In experiments on SiS2 (bulk chain structure of edge-sharing tetrahedra, Ibam), the highest zone-centre phonon is 630 cm⁻¹ (Raman). When silicon(IV) sulfide (P2_1/c, monoclinic) is calculated with r2SCAN+rVV10 (remark: without LO-TO splitting), the highest Γ-point phonon frequency is 632 cm-1.
We ran PET-OMat-S (machine-learned potential) on intermetallic LaAg2Sn2 (I4/mmm, tetragonal) (remark: without LO-TO splitting) and found that its highest Γ-point phonon frequency is 183 cm-1.
When Sr2Ag2PSb (P-6m2, hexagonal) is calculated with PBEsol (remark: without LO-TO splitting), the highest Γ-point phonon frequency is 199 cm-1.
We ran MACE-MPA-0 (machine-learned potential) on Mn2FeIr2CoGa2 (P-4m2, tetragonal) (remark: without LO-TO splitting) and found that its highest Γ-point phonon frequency is 244 cm-1.
We ran rVV10 on C10H8I2N2Pt (C2/c, monoclinic) (at p = 2 GPa) (remark: without LO-TO splitting) and found that its highest Γ-point phonon frequency is 3130 cm-1.
Experiment gives CS2 (Cmce) at ambient pressure a highest zone-centre phonon of 1530 cm⁻¹ (ATR infrared). We ran LDA on carbon bisulfide (P4_2/mnm, tetragonal) (at p = 1.5 GPa) (remark: without LO-TO splitting) and found that its highest Γ-point phonon frequency is 1525 cm-1.
We ran r2SCAN+D3(BJ) on C2H8N4O3 (P2_1/c, monoclinic) (at p = 1.5 GPa) (remark: without LO-TO splitting) and found that its highest Γ-point phonon frequency is 3528 cm-1.
We ran GFN1-xTB (tight binding) on Al6SbAs5 (R3, rhombohedral) (remark: without LO-TO splitting) and found that its highest Γ-point phonon frequency is 360 cm-1.